Q: What does DFT-r2SCAN give for Ru12YB6 (space group R-3m)?
A: The volume is 12.3 Å³/atom.

Q: What does SCAN give for LaSO (space group Cmce)?
A: The volume is 19.4 Å³/atom.
Measurements on it find a volume of 19.43 Å³/atom (diffraction).

Q: What does N12 give for BiLa (space group P4/mmm)?
A: The volume is 31.4 Å³/atom.

Q: What does optB88-vdW give for Ti2PbCaO6 (space group P4mm)?
A: The volume is 12.4 Å³/atom.

Q: What does rev-vdW-DF2 give for CdSbO2F (space group P21/m) (+2% uniaxial strain along [010])?
A: The volume is 15.7 Å³/atom.

Q: What does DFT-PBEsol give for Sn3Ag2CuY3 (space group P-62m)?
A: The volume is 21.9 Å³/atom.

Task: estimate the r2SCAN+rVV10 result for MnPtP (space group P4/nmm) (remark: doubtful).
Answer: volume 15.2 Å³/atom

Task: estimate the Stillinger-Weber (force field) result for Zn7Se5Te2 (space group R3m).
Answer: volume 24.5 Å³/atom

Task: estimate the DFT-PBEsol result for Fe4N3 (space group I4/mmm) (ferromagnetic (110) planes stacked antiferromagnetically).
Answer: volume 8.4 Å³/atom

Q: What does r2SCAN+D3(BJ) give for C26H16 (space group P-1) (at a pressure of 0.5 GPa)?
A: The volume is 8.5 Å³/atom.
In experiments on C26H16 (P-1) at ambient pressure, the volume is 9.28 Å³/atom (123 K, diffraction).

Q: What does DFT-r2SCAN give for ZnTiSc2N (space group P4/mmm)?
A: The volume is 15.8 Å³/atom.

Q: What does PET-MAD-S 1.6+D3(BJ) (machine-learned potential) give for LiLuBaTe3 (space group P2_1/m)?
A: The volume is 32.2 Å³/atom.

Q: What does HSEsol give for MoCrC2 (space group P-6m2)?
A: The volume is 9.0 Å³/atom.

Task: estimate the MACE-MPA-0 (machine-learned potential) result for NiCo5Se8 (space group F-43m).
Answer: volume 17.5 Å³/atom

Task: estimate the PET-OMat-S+D3(BJ) (machine-learned potential) result for C10H20MgO12 (space group P-1) (at 0.5 GPa).
Answer: volume 8.4 Å³/atom
In experiments on C10H20MgO12 (P-1) at ambient pressure, the volume is 8.84 Å³/atom (296 K, diffraction).

Q: What does DFT-r2SCAN give for BiAu5O5 (space group C2/m)?
A: The volume is 15.7 Å³/atom.

Task: estimate the DFT-HSE06 result for BiScNa2Se2S2 (space group P2/m).
Answer: volume 23.6 Å³/atom

Task: estimate the PET-OMat-S (machine-learned potential) result for tetragonal MoBaO4 (under biaxial strain of +3% in the (001) plane).
Answer: volume 17.9 Å³/atom
When unstrained MoBaO4 (I41/a) is measured, the volume is 16.67 Å³/atom (298 K, diffraction).

Q: What does MACE-MPA-0 (machine-learned potential) give for cubic perovskite MgCsF3?
A: The volume is 15.3 Å³/atom.

Q: What does BEEF-vdW give for InAg2AuLa4 (space group R-3m)?
A: The volume is 29.1 Å³/atom.

Task: estimate the OFR2 result for Y6In2CN (space group P4/mmm).
Answer: volume 22.5 Å³/atom

Q: What does DFT-PBEsol give for InAl5P2As4 (space group P3m1) (-1.5% biaxial strain in the (0001) plane)?
A: The volume is 22.4 Å³/atom.

Q: What does rVV10 give for C23H11F5Te2S2 (space group P-1)?
A: The volume is 12.2 Å³/atom.

Task: estimate the Stillinger-Weber (force field) result for Zn3HgSe4 (space group Pmm2) (Pm order).
Answer: volume 24.0 Å³/atom

Task: estimate the rVV10 result for C36H30Se6 (space group P-1).
Answer: volume 11.1 Å³/atom

Q: What does PET-OMAD-S (machine-learned potential) give for In2Rh8TiHf5 (space group P2/m) (under biaxial strain of +2.4% in the (100) plane)?
A: The volume is 16.9 Å³/atom.

Task: estimate the DFT-r2SCAN result for Sr4BaO5 (space group C2/m).
Answer: volume 18.1 Å³/atom

Q: What does DFT-r2SCAN give for Mn4W2GeSi (space group P4/mmm)?
A: The volume is 12.3 Å³/atom.

Task: estimate the r2SCAN+D3(BJ)-ATM result for C5H5I3Zr (space group P2_1/m) (at a pressure of 1.5 GPa).
Answer: volume 17.5 Å³/atom

Task: estimate the mBEEF result for Al12AuPtSr2 (space group I4/mmm).
Answer: volume 20.0 Å³/atom

Task: estimate the r2SCAN+D3(BJ) result for BiSc5Te4 (space group Immm).
Answer: volume 25.3 Å³/atom

Task: estimate the DFT-PBEsol result for NiAs-type PdTe.
Answer: volume 21.0 Å³/atom
In the lab, PdTe (P63/mmc) shows a volume of 21.17 Å³/atom (diffraction).